Relaxed structures from a DFT study of C on Si's site in Si2ON2 (Cmc21)

They can include metastable forms and reference structures, such as a clean host or a free molecule. Learned potentials proposed many of the starting structures, and made any amorphous part.

A periodic cell (CN32O16Si31, charge -3, atomic moments summing to 0.6 μB), relaxed in r2SCAN with forces of up to 0.16 eV/Å left:
80
Lattice="8.8846 -5.5009 0 -8.8846 -5.5009 0 0 -5.5009 -9.712" pbc="T T T"
Si -2.787 -13.024 -9.69
Si -0.95 -15.643 -9.522
O -4.385 -12.718 -9.482
O 4.414 -12.662 -9.5
O -0.013 -9.881 -9.516
N 2.429 -14.556 -9.066
N -6.872 -11.524 -9.079
N -1.956 -11.683 -8.964
N 1.953 -11.682 -8.983
N 6.998 -11.7 -9.018
N -2.503 -8.925 -8.986
N 2.422 -8.865 -8.984
N -2.313 -14.452 -8.897
O -0.142 -5.028 -7.937
Si 1.265 -6.104 -7.451
Si -6.061 -9.115 -7.37
Si -1.415 -6.228 -7.353
Si -1.603 -11.823 -7.29
Si 1.572 -11.798 -7.31
Si 6.019 -9.099 -7.303
Si -2.88 -9.02 -7.311
Si 2.828 -8.967 -7.311
O -0.01 -12.086 -7.054
O -4.467 -9.36 -7.119
O 4.407 -9.321 -7.146
O -0.012 -7.012 -6.832
N 2.466 -13.071 -6.576
N 1.96 -10.287 -6.555
N -2.516 -7.524 -6.581
N 2.467 -7.461 -6.608
N -2.491 -13.078 -6.521
N -6.904 -10.308 -6.503
N -1.998 -10.311 -6.549
N 6.743 -10.38 -6.437
Si -1.609 -10.167 -4.876
Si 1.562 -10.147 -4.884
Si -6.035 -7.405 -4.891
Si -2.872 -7.413 -4.921
Si 2.824 -7.384 -4.944
Si 6.001 -7.422 -4.864
Si -1.632 -4.69 -4.852
Si 1.557 -4.659 -4.878
O -0.021 -9.87 -4.667
O -4.46 -7.1 -4.656
O -0.035 -4.373 -4.658
O 4.416 -7.118 -4.642
N -1.951 -11.69 -4.134
N 1.969 -11.636 -4.095
N -6.429 -8.899 -4.109
N -2.512 -8.914 -4.133
N 2.448 -8.897 -4.109
N 6.385 -8.919 -4.088
N -1.98 -6.191 -4.078
N 1.949 -6.152 -4.104
Si -2.814 -9.12 -2.426
Si 2.844 -9.074 -2.421
Si -7.298 -6.289 -2.395
Si -1.596 -6.336 -2.422
Si 1.577 -6.303 -2.445
Si 7.315 -6.283 -2.434
Si -2.871 -3.551 -2.426
Si 2.887 -3.547 -2.446
O 0.017 -12.179 -2.246
O -4.43 -9.38 -2.232
O 4.434 -9.356 -2.225
O -0.002 -6.588 -2.199
N -1.898 -10.318 -1.731
N -2.466 -7.592 -1.667
N 2.475 -7.555 -1.698
N 6.394 -7.556 -1.694
N -6.356 -7.545 -1.69
N -1.978 -4.821 -1.677
N 1.963 -4.795 -1.689
N 2.04 -10.338 -1.56
C -7.198 -4.751 -0.094
Si 2.829 -7.497 -0.022
Si -1.603 -4.674 -0.006
Si 1.574 -4.655 -0.02
Si -2.853 -1.872 -0.013
Si 2.897 -1.854 -0.012

A periodic cell (CN32O16Si31, charge -4), relaxed in r2SCAN with forces of up to 0.19 eV/Å left:
80
Lattice="8.8846 -5.5009 0 -8.8846 -5.5009 0 0 -5.5009 -9.712" pbc="T T T"
Si -2.968 -12.944 -9.673
Si 2.996 -12.934 -9.658
Si -1.572 -10.18 -9.695
Si 1.639 -10.188 -9.69
O -4.496 -12.301 -9.602
O 4.558 -12.347 -9.548
O 0.032 -9.86 -9.499
N 1.778 -6.278 -9.101
N -1.943 -11.693 -8.954
N -2.512 -8.922 -8.962
N 5.861 -8.915 -8.975
N -1.698 -6.254 -9.009
N 1.994 -11.684 -8.924
N 2.597 -8.96 -8.941
N -6 -8.89 -8.947
O -0.356 -14.822 -8.798
Si 5.928 -9.071 -7.358
Si 1.559 -6.23 -7.39
Si -1.55 -11.859 -7.293
Si 1.606 -11.853 -7.259
Si -5.914 -9.052 -7.338
Si -2.834 -9.059 -7.27
Si -1.529 -6.258 -7.315
Si 2.867 -9.075 -7.24
O 0.022 -12.147 -7.02
O 0.026 -6.528 -6.928
O -4.359 -9.386 -6.836
O 4.394 -9.377 -6.774
N -6.847 -10.305 -6.554
N -1.884 -10.313 -6.552
N 2.44 -7.535 -6.567
N -2.487 -13.078 -6.53
N 2.522 -13.077 -6.482
N 1.934 -10.327 -6.492
N 6.846 -10.315 -6.527
N -2.42 -7.549 -6.529
Si -1.569 -10.199 -4.863
Si 2.799 -7.461 -4.867
Si 5.963 -7.446 -4.888
Si -1.58 -4.659 -4.888
Si 1.61 -4.68 -4.897
Si 1.607 -10.261 -4.784
Si -5.983 -7.449 -4.816
Si -2.806 -7.437 -4.842
O 0.017 -4.341 -4.692
O 0.01 -9.985 -4.59
O -4.384 -7.152 -4.604
O 4.384 -7.157 -4.647
N -2.098 -11.657 -4.127
N -6.311 -8.998 -4.096
N -2.384 -8.919 -4.059
N 6.382 -8.933 -4.092
N -1.916 -6.165 -4.085
N 1.926 -6.19 -4.098
N 2.016 -11.737 -4.04
N 2.431 -8.938 -4.044
O 8.834 -7.037 -2.703
Si 7.359 -6.408 -2.52
Si -1.565 -6.334 -2.402
Si 1.619 -6.34 -2.403
Si -2.915 -3.589 -2.419
Si 3.003 -3.644 -2.43
Si -2.686 -9.151 -2.333
Si 2.772 -9.124 -2.303
Si -7.432 -6.44 -2.281
O -4.293 -9.524 -2.218
O 4.399 -9.431 -2.198
O 0.024 -6.609 -2.172
N -1.606 -10.372 -1.703
N 1.788 -10.361 -1.712
N -6.307 -7.669 -1.699
N 6.389 -7.581 -1.694
N -1.962 -4.821 -1.66
N 2.026 -4.843 -1.654
N -2.459 -7.585 -1.642
N 2.546 -7.545 -1.641
C -7.899 -5.746 -0.566
Si -0.686 -10.456 -0.103
Si 2.892 -1.917 -0.032
Si -2.794 -1.849 -0.012

A periodic cell (CN32O16Si31, charge -3, atomic moments summing to 0.6 μB), relaxed in r2SCAN with forces of up to 0.32 eV/Å left:
80
Lattice="8.8846 -5.5009 0 -8.8846 -5.5009 0 0 -5.5009 -9.712" pbc="T T T"
Si -2.981 -12.941 -9.679
Si 2.99 -12.937 -9.663
Si -1.574 -10.195 -9.696
Si 1.633 -10.173 -9.703
O -4.512 -12.288 -9.627
O 4.561 -12.391 -9.55
O 0.028 -9.872 -9.51
N -7.108 -11.709 -9.116
N -6.064 -8.901 -8.971
N -2.501 -8.933 -8.957
N 2.557 -8.905 -8.96
N 5.821 -8.918 -8.99
N -1.685 -6.257 -9.012
N -1.951 -11.703 -8.948
N 2.017 -11.661 -8.938
O -0.462 -14.767 -8.714
Si -5.923 -9.061 -7.361
Si 5.934 -9.085 -7.365
Si 1.562 -6.235 -7.374
Si -1.547 -11.876 -7.291
Si 1.611 -11.843 -7.285
Si -2.829 -9.08 -7.27
Si 2.875 -9.053 -7.265
Si -1.534 -6.279 -7.31
O 0.034 -12.129 -7.028
O -4.369 -9.382 -6.874
O 0.028 -6.537 -6.941
O 4.388 -9.363 -6.792
N -6.851 -10.303 -6.557
N 2.445 -7.532 -6.557
N -2.461 -13.105 -6.522
N 2.534 -13.071 -6.52
N -1.907 -10.342 -6.535
N 1.94 -10.31 -6.527
N 6.823 -10.346 -6.525
N -2.402 -7.579 -6.525
Si -1.567 -10.225 -4.857
Si -5.94 -7.476 -4.877
Si 2.815 -7.462 -4.853
Si 5.984 -7.472 -4.879
Si -1.59 -4.681 -4.89
Si 1.598 -4.685 -4.904
Si 1.606 -10.224 -4.844
Si -2.782 -7.461 -4.844
O 0.007 -4.349 -4.7
O 0.018 -10.012 -4.599
O -4.366 -7.175 -4.614
O 4.403 -7.173 -4.64
N -2.035 -11.702 -4.107
N 2.058 -11.721 -4.124
N -6.331 -8.983 -4.108
N 6.376 -8.961 -4.082
N -2.379 -8.944 -4.053
N -1.91 -6.185 -4.084
N 1.939 -6.189 -4.095
N 2.418 -8.953 -4.021
Si -7.313 -6.466 -2.497
Si 7.364 -6.393 -2.476
O 0.014 -1.443 -2.481
Si 1.607 -6.351 -2.406
Si -1.57 -6.338 -2.401
Si 2.991 -3.655 -2.444
Si -2.923 -3.604 -2.413
Si 2.759 -9.162 -2.275
Si -2.695 -9.143 -2.33
O -4.309 -9.498 -2.225
O 4.382 -9.456 -2.182
O 0.018 -6.609 -2.169
N -1.62 -10.356 -1.678
N -6.345 -7.66 -1.721
N 6.404 -7.594 -1.691
N 2.031 -4.851 -1.662
N -1.974 -4.832 -1.657
N 1.796 -10.504 -1.628
N -2.467 -7.583 -1.644
N 2.502 -7.586 -1.635
C -7.813 -5.387 -0.391
Si 2.876 -1.88 -0.057
Si -0.752 -10.388 -0.049
Si -2.782 -1.868 -0.007

A periodic cell (CN32O16Si31, charge -4), relaxed in r2SCAN with forces of up to 0.26 eV/Å left:
80
Lattice="8.8846 -5.5009 0 -8.8846 -5.5009 0 0 -5.5009 -9.712" pbc="T T T"
Si -2.986 -12.928 -9.676
Si 2.984 -12.908 -9.652
Si -1.591 -10.164 -9.698
Si 1.623 -10.165 -9.688
O -4.517 -12.291 -9.595
O 4.554 -12.34 -9.538
O 0.014 -9.851 -9.505
N -7.122 -11.747 -9.105
N -1.965 -11.674 -8.953
N -2.518 -8.899 -8.962
N 5.829 -8.901 -8.977
N -1.692 -6.224 -9.019
O -0.391 -14.733 -8.858
N 1.989 -11.654 -8.915
N -6.037 -8.862 -8.941
N 2.565 -8.931 -8.934
Si 5.899 -9.052 -7.356
Si 1.551 -6.205 -7.394
Si -1.568 -11.839 -7.294
Si 1.591 -11.83 -7.255
Si -5.93 -9.026 -7.333
Si -2.842 -9.035 -7.273
Si -1.545 -6.233 -7.322
Si 2.841 -9.05 -7.235
O 0.006 -12.116 -7.022
O 0.011 -6.482 -6.935
O -4.371 -9.345 -6.845
O 4.367 -9.345 -6.77
N 2.411 -7.516 -6.56
N -2.501 -13.06 -6.532
N 2.501 -13.053 -6.477
N -6.851 -10.285 -6.549
N -1.91 -10.296 -6.55
N 1.922 -10.307 -6.484
N 6.824 -10.295 -6.532
N -2.422 -7.529 -6.53
Si -1.59 -10.185 -4.863
Si 2.772 -7.444 -4.86
Si 5.941 -7.433 -4.892
Si 1.595 -4.659 -4.897
Si -1.597 -4.639 -4.892
Si 1.589 -10.243 -4.779
Si -5.995 -7.429 -4.814
Si -2.815 -7.418 -4.846
O 4.361 -7.158 -4.654
O 0 -4.322 -4.706
O -0.01 -9.991 -4.596
O -4.395 -7.14 -4.613
N -2.131 -11.639 -4.131
N -6.332 -8.975 -4.094
N -2.392 -8.897 -4.063
N 6.367 -8.916 -4.091
N 1.915 -6.165 -4.091
N -1.934 -6.143 -4.086
N 2.017 -11.711 -4.031
N 2.392 -8.916 -4.027
O 8.821 -7.008 -2.711
Si 7.34 -6.387 -2.53
Si -1.585 -6.314 -2.403
Si 1.602 -6.317 -2.398
Si -2.934 -3.568 -2.418
Si 2.99 -3.628 -2.43
Si -2.696 -9.133 -2.338
Si 2.747 -9.106 -2.287
Si -7.44 -6.428 -2.282
O -4.306 -9.502 -2.225
O 4.377 -9.402 -2.202
O 0.006 -6.577 -2.172
N -1.617 -10.356 -1.715
N 1.787 -10.36 -1.678
N -6.326 -7.658 -1.696
N 6.383 -7.563 -1.694
N -1.987 -4.803 -1.66
N -2.474 -7.567 -1.645
N 2.524 -7.524 -1.633
N 2.017 -4.824 -1.648
C -7.896 -5.694 -0.579
Si -0.686 -10.412 -0.115
Si 2.867 -1.894 -0.032
Si -2.793 -1.825 -0.013

A periodic cell (CN32O16Si31, charge +1, atomic moments summing to 0.7 μB), relaxed in r2SCAN with forces of up to 0.28 eV/Å left:
80
Lattice="8.8846 -5.5009 0 -8.8846 -5.5009 0 0 -5.5009 -9.712" pbc="T T T"
Si 2.878 -12.83 -9.703
O 0.253 -15.558 -9.527
O 4.458 -12.558 -9.471
O -0.03 -9.824 -9.514
O -4.397 -12.676 -9.429
N -6.973 -11.604 -9.103
N -2.301 -14.438 -8.966
N -1.936 -11.679 -8.962
N 6.983 -11.693 -8.983
N -2.515 -8.928 -8.968
N 2.433 -8.866 -8.955
N 2.567 -14.351 -8.922
N 1.946 -11.625 -8.923
Si -1.575 -11.824 -7.286
Si -2.88 -9.083 -7.299
Si 6.064 -9.087 -7.314
Si 2.88 -9.041 -7.298
Si -1.587 -6.343 -7.292
Si 1.548 -6.287 -7.316
Si 1.578 -11.775 -7.248
O 4.467 -9.372 -7.179
Si -6.031 -9.036 -7.23
O -4.464 -9.408 -7.079
O -0.002 -6.665 -7.108
O 0.005 -12.103 -7.027
N -2.484 -13.085 -6.536
N 2.475 -13.033 -6.488
N -6.983 -10.291 -6.55
N -1.978 -10.326 -6.535
N 1.984 -10.276 -6.493
N 6.935 -10.34 -6.531
N -2.511 -7.577 -6.537
N 2.494 -7.525 -6.548
Si -1.596 -10.195 -4.867
Si -2.869 -7.434 -4.856
Si 5.983 -7.445 -4.87
Si -1.598 -4.677 -4.852
Si 1.541 -4.657 -4.855
Si 1.56 -10.16 -4.829
Si -6.01 -7.41 -4.824
Si 2.829 -7.419 -4.835
O -0.022 -9.889 -4.623
O -4.437 -7.099 -4.594
O 4.41 -7.12 -4.625
O -0.028 -4.314 -4.613
N -1.97 -11.707 -4.114
N 1.961 -11.66 -4.058
N 6.316 -8.963 -4.104
N -6.383 -8.939 -4.103
N -2.5 -8.947 -4.108
N -1.94 -6.196 -4.11
N 1.912 -6.167 -4.097
N 2.42 -8.916 -4.018
Si 7.306 -6.377 -2.456
Si -2.839 -9.104 -2.433
Si -7.334 -6.411 -2.424
Si -1.597 -6.325 -2.435
Si 1.542 -6.316 -2.421
Si -2.957 -3.6 -2.428
Si 2.911 -3.624 -2.442
Si 2.77 -9.096 -2.318
O -4.406 -9.468 -2.176
O -0.026 -6.618 -2.159
O -0.014 -1.267 -2.201
O 4.352 -9.429 -2.12
N -1.852 -10.332 -1.697
N -6.332 -7.598 -1.702
N -2.494 -7.589 -1.683
N 6.341 -7.581 -1.695
N -2.012 -4.83 -1.68
N 1.954 -4.819 -1.665
N 2.437 -7.561 -1.63
N 1.853 -10.431 -1.507
C -7.487 -5.108 -0.183
Si 2.929 -1.931 -0.052
Si -2.805 -7.445 -0.006
Si -1.601 -4.669 -0.019
Si 7.423 -4.717 -0.036
Si 1.541 -4.632 -0.007
Si -2.862 -1.92 -0.019

A periodic cell (CN64O32Si63, charge -4), relaxed in r2SCAN with forces of up to 0.22 eV/Å left:
160
Lattice="-8.8846 0 9.712 8.8846 0 9.712 -8.8846 11.0019 0" pbc="T T T"
N -6.34 7.513 0.734
Si -7.342 10.301 2.295
Si -2.967 1.939 2.366
Si -1.576 4.647 2.425
Si -6.028 7.454 2.411
Si -10.429 10.264 2.377
O -4.451 7.138 2.688
O -8.872 9.959 2.743
N -6.43 8.986 3.1
N -2.05 0.688 3.189
N 2.007 0.713 3.159
N -2.491 3.429 3.205
N -6.932 6.197 3.182
Si 1.578 0.85 4.807
Si -1.596 0.852 4.821
Si -1.579 6.331 4.847
Si -11.726 9.104 4.829
Si -6.081 9.107 4.787
Si -6.033 3.545 4.922
Si -2.884 3.568 4.854
Si -7.307 6.326 4.857
O -0.006 1.185 5.045
O -4.5 9.368 5.04
O -4.455 3.899 5.127
O -8.882 6.647 5.082
N 2.529 2.048 5.627
N -2.511 2.072 5.637
N -6.929 4.84 5.636
N -1.96 4.826 5.614
N -6.43 7.606 5.596
N -2.509 7.581 5.596
N -10.815 10.34 5.617
N -6.968 10.338 5.603
N -6.43 2.065 5.703
Si -2.932 1.925 7.3
Si 2.968 1.894 7.292
Si 1.586 4.636 7.282
Si -10.456 4.669 7.317
Si -7.292 4.686 7.318
Si -1.579 4.669 7.279
Si -11.726 7.427 7.283
Si -2.878 7.434 7.275
Si -6.03 7.452 7.271
Si -10.462 10.202 7.291
Si -7.299 10.201 7.288
Si -6.125 1.892 7.446
O 4.545 1.535 7.531
O -8.874 4.376 7.518
O 0 4.351 7.524
O -4.457 7.101 7.482
O -4.493 1.598 7.572
O -8.88 9.895 7.553
N -7.119 0.655 8.023
N -2.483 3.426 8.046
N 2.5 3.387 8.041
N 1.977 6.135 8.039
N -6.956 6.228 8.045
N -1.954 6.183 8.034
N -11.384 8.947 8.045
N -2.533 8.948 8.015
N -6.365 8.962 8.046
N -1.967 0.698 8.056
N 2 0.683 8.065
N -6.357 3.489 8.07
N -10.793 6.203 8.051
C -16.775 10.794 9.147
Si 8.194 0.554 9.615
Si -1.582 0.865 9.725
Si 1.613 0.861 9.738
Si -2.873 3.633 9.714
Si 2.883 3.62 9.716
Si -10.448 6.316 9.735
Si -7.296 6.344 9.732
Si -1.564 6.345 9.707
Si 1.579 6.312 9.704
Si -14.913 9.051 9.676
Si -11.766 9.094 9.723
Si -5.969 9.114 9.729
Si -2.8 9.13 9.702
Si -5.938 3.583 9.758
Si 5.9 3.578 9.751
O 4.372 4.246 9.794
O 0.014 1.169 9.944
O -4.38 4.176 9.856
O 0.011 6.702 9.909
O -8.875 6.676 9.98
O -13.339 9.389 9.986
O -4.392 9.442 9.977
N -15.955 10.258 10.305
N -2.513 7.566 10.444
N -1.74 10.26 10.396
N -6.041 2.126 10.465
N -2.523 2.108 10.487
N 2.547 2.1 10.512
N 5.806 2.116 10.456
N -10.848 4.823 10.479
N -1.871 4.824 10.475
N 1.858 4.79 10.476
N -6.916 4.852 10.48
N -11.372 7.587 10.47
N -6.366 7.603 10.474
N -10.838 10.348 10.471
N -6.91 10.349 10.495
O -9.275 1.657 10.678
Si -5.95 1.956 12.07
Si -7.3 4.662 12.137
Si -11.759 7.428 12.135
Si -2.852 7.463 12.125
Si -10.451 10.193 12.145
Si -2.876 1.945 12.177
Si 2.87 1.927 12.217
Si -1.569 4.691 12.162
Si 1.565 4.675 12.166
Si -6.004 7.439 12.155
Si -7.304 10.188 12.174
O -8.88 4.417 12.419
O -4.424 7.132 12.389
O -8.883 9.823 12.353
O -0.005 4.379 12.46
O -4.399 1.609 12.582
O 4.388 1.611 12.662
N -1.895 0.713 12.886
N 1.903 0.69 12.941
N -6.386 3.442 12.923
N 2.469 3.444 12.947
N -2.487 3.457 12.929
N -10.843 6.187 12.893
N -6.922 6.188 12.896
N -1.948 6.206 12.897
N -11.393 8.948 12.877
N -6.379 8.94 12.915
N -2.458 8.966 12.867
Si -11.803 9.087 14.541
Si -1.58 0.835 14.585
Si -6.003 3.558 14.57
Si -2.858 3.571 14.62
Si -7.303 6.311 14.564
Si -1.574 6.335 14.572
Si -6.017 9.083 14.609
Si 1.588 0.774 14.663
O -0.004 1.07 14.843
O -4.434 3.9 14.848
O -8.884 6.629 14.804
O -4.419 9.368 14.795
N -6.939 4.798 15.326
N -1.95 4.843 15.348
N -6.355 7.527 15.311
N -2.457 7.6 15.324
N -10.974 10.361 15.294
N -2.436 2.09 15.382
N -6.914 10.281 15.379
O -8.961 9.466 16.748
Si -10.425 10.122 16.912
Si -5.98 7.381 16.982
Si -2.713 1.868 17.116
Si -7.466 10.086 17.149
O -4.401 7.036 17.201
N -1.624 0.649 17.724
N -6.331 8.86 17.723
N -2.485 3.44 17.785

A periodic cell (CN64O32Si63, charge -3, atomic moments summing to 0.6 μB), relaxed in r2SCAN:
160
Lattice="-8.8846 0 9.712 8.8846 0 9.712 -8.8846 11.0019 0" pbc="T T T"
N -6.361 7.559 0.728
Si -7.338 10.294 2.322
Si -2.967 1.938 2.356
Si -1.577 4.643 2.426
Si -6.031 7.461 2.408
Si -10.434 10.257 2.389
O -4.456 7.144 2.687
O -8.873 9.954 2.737
N -6.418 8.994 3.103
N -2.049 0.689 3.183
N 1.995 0.72 3.156
N -2.498 3.425 3.202
N -6.939 6.207 3.18
Si -1.599 0.853 4.819
Si 1.573 0.856 4.808
Si -1.583 6.322 4.848
Si -11.71 9.101 4.83
Si -6.06 9.114 4.795
Si -6.034 3.542 4.929
Si -2.887 3.56 4.853
Si -7.304 6.33 4.86
O -0.01 1.185 5.044
O -4.478 9.392 5.045
O -4.458 3.881 5.139
O -8.879 6.649 5.093
N -2.524 2.062 5.638
N 2.52 2.058 5.622
N -6.93 4.835 5.636
N -1.965 4.819 5.614
N -6.408 7.605 5.592
N -2.504 7.577 5.602
N -10.809 10.34 5.616
N -6.961 10.343 5.597
N -6.445 2.049 5.716
Si -2.943 1.916 7.301
Si 2.957 1.905 7.285
Si 1.577 4.641 7.278
Si -10.47 4.676 7.316
Si -7.308 4.675 7.315
Si -1.588 4.664 7.28
Si -11.731 7.436 7.282
Si -6.022 7.447 7.271
Si -2.87 7.44 7.281
Si -10.455 10.203 7.29
Si -7.296 10.204 7.281
O 4.532 1.542 7.526
Si -6.135 1.86 7.461
O -0.007 4.347 7.523
O -8.889 4.379 7.518
O -4.448 7.113 7.498
O -8.875 9.899 7.55
O -4.511 1.563 7.578
N -2.503 3.421 8.042
N 2.5 3.401 8.036
N 1.96 6.148 8.036
N -6.947 6.212 8.039
N -1.952 6.183 8.035
N -11.379 8.951 8.042
N -6.363 8.962 8.037
N -2.504 8.955 8.021
N -7.107 0.53 8.088
N -1.974 0.696 8.057
N 1.993 0.692 8.055
N -6.41 3.441 8.077
N -10.817 6.204 8.052
C -7.827 0.122 9.324
Si 8.115 0.649 9.648
Si -1.584 0.866 9.725
Si 1.608 0.869 9.726
Si -2.888 3.63 9.712
Si 2.883 3.634 9.709
Si -10.461 6.317 9.735
Si -7.307 6.343 9.723
Si -1.569 6.346 9.709
Si 1.572 6.328 9.706
Si -14.922 9.087 9.668
Si -11.766 9.099 9.717
Si -5.963 9.114 9.714
Si -2.79 9.141 9.707
Si -5.962 3.575 9.761
Si 5.898 3.577 9.754
O -4.403 4.157 9.847
O 4.372 4.249 9.808
O 0.011 1.171 9.943
O 0.005 6.705 9.918
O -8.886 6.684 9.966
O -13.347 9.423 9.95
O -4.386 9.441 9.968
N -15.963 10.31 10.305
N 5.8 2.101 10.446
N -2.503 7.58 10.449
N -1.737 10.29 10.403
N -6.071 2.113 10.462
N -2.526 2.107 10.488
N 2.536 2.114 10.498
N -10.848 4.819 10.479
N -1.888 4.826 10.472
N 1.867 4.812 10.478
N -6.931 4.851 10.477
N -11.394 7.584 10.466
N -6.364 7.599 10.456
N -10.837 10.347 10.474
N -6.907 10.352 10.474
O -9.337 1.787 10.668
Si -5.954 1.959 12.072
Si -7.309 4.665 12.136
Si -11.759 7.426 12.14
Si -6.002 7.428 12.13
Si -2.849 7.457 12.126
Si -10.449 10.191 12.145
Si -7.302 10.19 12.144
Si -2.879 1.943 12.177
Si 2.879 1.942 12.193
Si -1.572 4.689 12.158
Si 1.564 4.682 12.167
O -8.883 4.423 12.437
O -0.006 4.374 12.449
O -4.423 7.127 12.382
O -8.876 9.83 12.354
O -4.404 1.609 12.571
O 4.386 1.607 12.65
N -1.901 0.707 12.894
N 1.901 0.701 12.904
N -6.383 3.45 12.916
N -2.488 3.454 12.927
N -10.849 6.182 12.895
N -6.927 6.196 12.89
N -1.943 6.204 12.897
N -11.378 8.944 12.887
N -6.367 8.943 12.881
N -2.458 8.961 12.867
N 2.464 3.442 12.952
Si -1.582 0.835 14.586
Si 1.582 0.813 14.599
Si -6.004 3.566 14.566
Si -2.86 3.571 14.615
Si -7.311 6.316 14.555
Si -1.57 6.333 14.573
Si -11.783 9.085 14.553
Si -5.98 9.062 14.55
O 0 1.073 14.838
O -4.435 3.901 14.848
O -8.887 6.639 14.808
O -4.408 9.375 14.791
N -6.938 4.81 15.324
N -1.952 4.842 15.344
N -6.368 7.548 15.306
N -2.463 7.596 15.323
N -10.903 10.338 15.311
N -6.89 10.296 15.297
N -2.446 2.084 15.38
Si -7.353 10.074 16.94
Si -5.997 7.382 16.979
O -8.898 9.572 16.964
Si -10.415 10.157 16.954
Si -2.737 1.89 17.111
O -4.418 7.083 17.209
N -1.643 0.685 17.743
N -6.376 8.882 17.714
N -2.5 3.451 17.784

A periodic cell (CN32O16Si31, charge -4), relaxed in r2SCAN with forces of up to 0.30 eV/Å left:
80
Lattice="8.8846 -5.5009 0 -8.8846 -5.5009 0 0 -5.5009 -9.712" pbc="T T T"
Si -1.006 -15.751 -9.666
Si 2.883 -12.938 -9.652
Si 1.56 -10.169 -9.694
Si 2.895 -7.421 -9.649
O -4.352 -12.786 -9.497
O 4.451 -12.41 -9.544
O -0.041 -9.838 -9.537
N -1.823 -6.276 -9.089
N -2.251 -14.478 -8.995
N -1.932 -11.694 -8.979
N 2.52 -8.994 -8.953
N -2.582 -8.944 -8.995
N 2.673 -14.375 -8.928
N -6.881 -11.786 -8.942
N 1.906 -11.672 -8.939
O -0.224 -4.85 -8.17
Si -1.239 -6.118 -7.454
Si 6.104 -9.111 -7.363
Si 1.57 -6.265 -7.371
Si -1.574 -11.818 -7.304
Si 1.595 -11.828 -7.264
Si -5.982 -9.069 -7.328
Si 2.906 -9.051 -7.285
Si -2.85 -8.991 -7.286
O 4.499 -9.359 -7.165
O 0.003 -12.085 -7.012
O -4.396 -9.312 -6.903
O 0.108 -6.812 -6.784
N -2.47 -13.084 -6.55
N -1.951 -10.309 -6.565
N -2.385 -7.505 -6.595
N 2.459 -13.065 -6.471
N 6.834 -10.366 -6.476
N -6.835 -10.324 -6.489
N 2.022 -10.326 -6.488
N 2.541 -7.568 -6.514
Si -2.811 -7.414 -4.952
Si -1.582 -10.195 -4.89
Si 5.998 -7.46 -4.886
Si 2.841 -7.411 -4.863
Si -1.598 -4.695 -4.872
Si 1.589 -4.657 -4.877
Si 1.598 -10.179 -4.827
Si -5.995 -7.412 -4.829
O 0.003 -9.929 -4.649
O -4.402 -7.113 -4.646
O 4.434 -7.128 -4.6
O -0.01 -4.339 -4.649
N -1.97 -11.712 -4.144
N 6.33 -8.97 -4.101
N -6.404 -8.909 -4.066
N -2.462 -8.93 -4.141
N 2.426 -8.89 -4.056
N -1.936 -6.191 -4.094
N 1.962 -6.15 -4.077
N 2.003 -11.657 -4.015
Si -2.788 -9.12 -2.443
Si 2.706 -9.037 -2.35
Si 7.267 -6.368 -2.447
Si -1.586 -6.323 -2.436
Si 1.594 -6.276 -2.409
Si -3.007 -3.612 -2.439
Si 2.909 -3.547 -2.408
Si -7.394 -6.378 -2.349
O -0.059 -1.365 -2.281
O 4.288 -9.491 -2.186
O -4.396 -9.395 -2.234
O 0.003 -6.516 -2.183
N -1.868 -10.352 -1.729
N 1.486 -10.213 -1.722
N -2.435 -7.601 -1.7
N 6.279 -7.601 -1.731
N -6.338 -7.544 -1.651
N 2.498 -7.503 -1.652
N -2.048 -4.833 -1.682
N 1.97 -4.777 -1.654
C 0.497 -9.737 -0.934
Si -2.767 -7.53 -0.015
Si -1.633 -4.666 -0.016
Si -2.894 -1.88 -0.028

A periodic cell (CN32O16Si31, charge -4), relaxed in r2SCAN with forces of up to 0.48 eV/Å left:
80
Lattice="8.8846 -5.5009 0 -8.8846 -5.5009 0 0 -5.5009 -9.712" pbc="T T T"
Si 1.588 -10.116 -9.656
Si 2.91 -7.462 -9.697
O 0.183 -15.663 -9.606
Si 2.889 -12.888 -9.649
O 4.469 -12.368 -9.566
O -4.368 -12.692 -9.512
O -0.031 -9.807 -9.51
N -6.894 -11.644 -9.069
N -2.313 -14.477 -9.004
N -1.916 -11.701 -8.998
N 6.981 -11.729 -8.995
N -2.577 -8.938 -8.988
N 2.725 -14.326 -8.917
N 1.93 -11.629 -8.919
N 2.518 -8.923 -8.895
Si 1.627 -6.25 -7.383
Si -1.58 -11.872 -7.311
Si -2.885 -9.077 -7.293
Si 5.621 -9.144 -7.271
Si -5.99 -9.012 -7.317
Si -1.568 -6.289 -7.316
Si 1.613 -11.768 -7.237
Si 3.259 -9.08 -7.178
O 0.024 -6.537 -7.089
O 0.01 -12.089 -7.021
O -4.419 -9.354 -6.876
N -2.575 -13.078 -6.614
N -1.943 -10.329 -6.597
N 6.796 -10.338 -6.559
N 2.539 -7.506 -6.572
N 2.471 -13.038 -6.458
N -6.909 -10.275 -6.547
N 2.087 -10.295 -6.474
N -2.44 -7.578 -6.55
O 4.459 -9.139 -5.872
Si 5.837 -7.497 -4.956
Si -1.584 -10.238 -4.918
Si -2.854 -7.442 -4.883
Si 2.828 -7.425 -4.863
Si -1.633 -4.658 -4.918
Si 1.558 -4.659 -4.897
Si 1.629 -10.2 -4.803
Si -6.045 -7.398 -4.794
O -0.002 -9.978 -4.691
O -0.041 -4.357 -4.727
O -4.426 -7.171 -4.605
O 4.36 -6.982 -4.479
N -2.089 -11.708 -4.199
N -6.429 -8.934 -4.08
N -2.438 -8.948 -4.139
N 6.407 -8.913 -4.093
N -1.96 -6.177 -4.122
N 1.893 -6.155 -4.104
N 1.998 -11.665 -3.986
N 2.354 -8.865 -3.998
O -0.087 -12.39 -2.57
Si 7.262 -6.408 -2.559
Si -2.826 -9.124 -2.468
Si -1.587 -6.322 -2.453
Si -2.927 -3.583 -2.456
Si 1.581 -6.292 -2.416
Si 2.874 -3.578 -2.421
Si 2.773 -9.048 -2.306
O -4.413 -9.43 -2.249
O 4.385 -9.385 -2.229
O -0.011 -6.592 -2.191
Si -7.448 -6.342 -2.224
N -1.885 -10.384 -1.749
N -6.363 -7.603 -1.654
N -2.456 -7.608 -1.718
N 6.351 -7.591 -1.698
N -2.007 -4.83 -1.687
N 1.896 -10.318 -1.602
N 2.492 -7.493 -1.632
N 1.945 -4.794 -1.642
C -7.719 -5.511 -0.475
Si 7.43 -4.738 -0.055
Si -2.786 -7.514 -0.017
Si -1.604 -4.671 -0.017
Si -2.903 -1.891 -0.034
